Calculations on Pb2V3O9 (Cc) with r2SCAN+U yield a net moment of 0.00 μB per atom.

With r2SCAN, we obtain for rock-salt ScS (Fm-3m) a volume of 17.7 Å³ per atom. Measurements on ScS (Fm-3m) find a volume of 17.23 Å³/atom (diffraction).